Measurements on ZnMn2O4 (I41/amd) find a volume of 10.80 Å³/atom (diffraction). Calculations on spinel zinc manganese oxide with revPBE+D3 yield a V/N of 10.9 Å3/atom.

Measurements on Cr3C2 (Pnma) find a volume of 9.02 Å³/atom (diffraction). Calculations on Cr3C2 (Pnma) with revTPSS yield a V/N of 8.6 Å3/atom.